Q: What does Boltzmann equation in r2SCAN give for Pb3Ta4O13 (R3m) (temperature: 300)?
A: The isotropic average of the lattice thermal conductivity tensor at 300 K (Boltzmann transport, r2SCAN meta-GGA) is 1.94 W/mK, the minimum over directions of the lattice thermal conductivity κ_l at 300 K from r2SCAN Boltzmann transport is 1.70 W/mK, the ratio of κ_L in the most conductive direction to that in the least conductive at 300 K (Boltzmann transport, r²SCAN) is 1.21, the mean phonon Γ/ω (r2SCAN, 300 K) is 4.0 % and the proportion of κ_L due to wave-like phonon tunnelling at 300 K (Boltzmann equation, r2SCAN) is 31.96 %.

Task: estimate the Boltzmann equation in r2SCAN+rVV10 result for NaGaSnP2 (P6_3mc) (temperature: 300).
Answer: isotropic average of the lattice thermal conductivity tensor at 300 K (Boltzmann transport, r2SCAN meta-GGA) 5.39 W/mK, smallest principal value of the lattice thermal conductivity tensor at 300 K from r²SCAN with van der Waals interactions 1.63 W/mK, maximum-to-minimum directional phonon thermal conductivity ratio at 300 K from vdW-corrected r²SCAN 4.5, mean fractional phonon linewidth ⟨Γ/ω⟩ at T = 300 K from vdW-corrected r²SCAN 1.6 % and proportion of κ_L due to wave-like phonon tunnelling at 300 K (Boltzmann equation, r2SCAN) 1.43 %

Task: estimate the Boltzmann equation in r2SCAN result for ordered Hg0.5Zn0.5Te (I-42d) (temperature: 300).
Answer: isotropic average of the lattice thermal conductivity tensor at 300 K (Boltzmann transport, r2SCAN meta-GGA) 1.09 W/mK, minimum over directions of the lattice thermal conductivity κ_l at 300 K from r2SCAN Boltzmann transport 1.08 W/mK, ratio of κ_L in the most conductive direction to that in the least conductive at 300 K (Boltzmann transport, r²SCAN) 1.04, average relative linewidth ⟨Γ/ω⟩ at 300 K from the r2SCAN phonon Boltzmann equation 4.00 % and proportion of κ_L due to wave-like phonon tunnelling at 300 K (Boltzmann equation, r2SCAN) 8.00 %

Task: estimate the Boltzmann equation in r2SCAN result for LiLa2VO6 (C2) (temperature: 300).
Answer: isotropic average of the lattice thermal conductivity tensor at 300 K (Boltzmann transport, r2SCAN meta-GGA) 4.81 W/mK, lowest directional κ_L at 300 K (r2SCAN) 2.45 W/mK, r2SCAN anisotropy ratio (max/min) of the lattice thermal conductivity κ_L at 300 K 2.5, mean phonon Γ/ω (r2SCAN, 300 K) 2.2 % and proportion of κ_L due to wave-like phonon tunnelling at 300 K (Boltzmann equation, r2SCAN) 7.45 %

Q: What does Boltzmann equation in r2SCAN give for MgAl2SnP4 (I-4) (temperature: 300, grain: 20)?
A: The isotropic average of the lattice thermal conductivity tensor at 300 K (Boltzmann transport, r2SCAN meta-GGA) is 24.77 W/mK, the minimum over directions of the lattice thermal conductivity κ_l at 300 K from r2SCAN Boltzmann transport is 22.36 W/mK, the ratio of κ_L in the most conductive direction to that in the least conductive at 300 K (Boltzmann transport, r²SCAN) is 1.16, the average relative linewidth ⟨Γ/ω⟩ at 300 K from the r2SCAN phonon Boltzmann equation is 0.48 %, the proportion of κ_L due to wave-like phonon tunnelling at 300 K (Boltzmann equation, r2SCAN) is 0.36 % and the mean phonon thermal conductivity κ_ph at 300 K and 20 nm grain size calculated with the r2SCAN functional is 4.4 W/mK.

Task: estimate the Boltzmann equation in r2SCAN+rVV10 result for barium triselenide (P-42_1m) (temperature: 300).
Answer: isotropic average of the lattice thermal conductivity tensor at 300 K (Boltzmann transport, r2SCAN meta-GGA) 1.32 W/mK, minimum over directions of the lattice thermal conductivity κ_l at 300 K from r2SCAN Boltzmann transport 1.28 W/mK, ratio of κ_L in the most conductive direction to that in the least conductive at 300 K (Boltzmann transport, r²SCAN) 1.05, average relative linewidth ⟨Γ/ω⟩ at 300 K from the r2SCAN phonon Boltzmann equation 2.84 % and proportion of κ_L due to wave-like phonon tunnelling at 300 K (Boltzmann equation, r2SCAN) 7.04 %
In the lab, it shows a thermal conductivity of 1.07 W/(m K) (polycrystal, 295 K, total thermal conductivity of a semiconductor).

Q: What does Boltzmann equation in r2SCAN+rVV10 give for Cs3InAs2 (P2_1/c) (temperature: 300)?
A: The isotropic average of the lattice thermal conductivity tensor at 300 K (Boltzmann transport, r2SCAN meta-GGA) is 0.24 W/mK, the minimum over directions of the lattice thermal conductivity κ_l at 300 K from r2SCAN Boltzmann transport is 0.23 W/mK, the ratio of κ_L in the most conductive direction to that in the least conductive at 300 K (Boltzmann transport, r²SCAN) is 1.12 and the mean fractional phonon linewidth ⟨Γ/ω⟩ at T = 300 K from vdW-corrected r²SCAN is 7.2 %.

Task: estimate the Boltzmann equation in r2SCAN result for calcite-type gallium borate (R-3c) (temperature: 300).
Answer: isotropic average of the lattice thermal conductivity tensor at 300 K (Boltzmann transport, r2SCAN meta-GGA) 17.12 W/mK, lowest directional κ_L at 300 K (r2SCAN) 16.9 W/mK, ratio of κ_L in the most conductive direction to that in the least conductive at 300 K (Boltzmann transport, r²SCAN) 1.03, average relative linewidth ⟨Γ/ω⟩ at 300 K from the r2SCAN phonon Boltzmann equation 1.09 % and proportion of κ_L due to wave-like phonon tunnelling at 300 K (Boltzmann equation, r2SCAN) 2.10 %

Task: estimate the Boltzmann equation in r2SCAN+rVV10 result for orthorhombic germanium selenide (temperature: 300).
Answer: isotropic average of the lattice thermal conductivity tensor at 300 K (Boltzmann transport, r2SCAN meta-GGA) 4.68 W/mK, minimum over directions of the lattice thermal conductivity κ_l at 300 K from r2SCAN Boltzmann transport 1.40 W/mK, ratio of κ_L in the most conductive direction to that in the least conductive at 300 K (Boltzmann transport, r²SCAN) 6.40, average relative linewidth ⟨Γ/ω⟩ at 300 K from the r2SCAN phonon Boltzmann equation 1.00 % and proportion of κ_L due to wave-like phonon tunnelling at 300 K (Boltzmann equation, r2SCAN) 3.00 %
Experiment gives it a thermal conductivity of 2.5 W/(m K) (300 K).

Task: estimate the Boltzmann equation in r2SCAN result for Be6SiO8 (P-42m) (temperature: 300).
Answer: isotropic average of the lattice thermal conductivity tensor at 300 K (Boltzmann transport, r2SCAN meta-GGA) 103.06 W/mK, lowest directional κ_L at 300 K (r2SCAN) 100.7 W/mK, ratio of κ_L in the most conductive direction to that in the least conductive at 300 K (Boltzmann transport, r²SCAN) 1.07, average relative linewidth ⟨Γ/ω⟩ at 300 K from the r2SCAN phonon Boltzmann equation 0.25 % and proportion of κ_L due to wave-like phonon tunnelling at 300 K (Boltzmann equation, r2SCAN) 0.46 %

Task: estimate the Boltzmann equation in r2SCAN+rVV10 result for GeTe2O8 (C2/m) (temperature: 300).
Answer: isotropic average of the lattice thermal conductivity tensor at 300 K (Boltzmann transport, r2SCAN meta-GGA) 12.99 W/mK, smallest principal value of the lattice thermal conductivity tensor at 300 K from r²SCAN with van der Waals interactions 2.36 W/mK, ratio of κ_L in the most conductive direction to that in the least conductive at 300 K (Boltzmann transport, r²SCAN) 9.33, mean fractional phonon linewidth ⟨Γ/ω⟩ at T = 300 K from vdW-corrected r²SCAN 1.7 % and proportion of κ_L due to wave-like phonon tunnelling at 300 K (Boltzmann equation, r2SCAN) 2.00 %

Q: What does Boltzmann equation in r2SCAN give for CuHgZnAlSe4 (I-4) (temperature: 300)?
A: The isotropic average of the lattice thermal conductivity tensor at 300 K (Boltzmann transport, r2SCAN meta-GGA) is 2.20 W/mK, the minimum over directions of the lattice thermal conductivity κ_l at 300 K from r2SCAN Boltzmann transport is 1.84 W/mK, the ratio of κ_L in the most conductive direction to that in the least conductive at 300 K (Boltzmann transport, r²SCAN) is 1.29, the mean phonon Γ/ω (r2SCAN, 300 K) is 3.2 % and the proportion of κ_L due to wave-like phonon tunnelling at 300 K (Boltzmann equation, r2SCAN) is 4.65 %.